Simulation summary

- LuBr in R-3m: r2SCAN+rVV10 volume 28.3 Å³/atom
- NaCl-type tin monosulfide: vdW-DF-cx total magnetic moment per atom 0.00 μB per atom
- tin monoxide (SnO) in Pca2<sub>1</sub>: optB86b-vdW volume 19.2 Å³/atom [expt.: SnO (P4/nmm): volume 17.46 Å³/atom (diffraction)]
- Tl2SnO3 in Pnma: r2SCAN+rVV10 ΔH<sub>f</sub> -1.35 eV/atom
- potassium sodium hexafluorosilicate (KNaSiF<sub>6</sub>) in P312: HSE06 calculated direct band gap 9.32 eV
- Nb<sub>5</sub>W in Cmmm: B3LYP ΔH<sub>f</sub> -0.03 eV/atom
- InBi4F in P-3m1: r2SCAN+rVV10 volume 31.2 Å³/atom
- SrBi<sub>7</sub> in Pm-3m: r2SCAN density 9.00 g/cc, decomposition energy ΔE<sub>d</sub> (compound minus competing phases) 184 meV/atom, cohesive energy of the solid 2.30 eV/atom, electronic DOS g(E<sub>F</sub>) 1.09 per eV per atom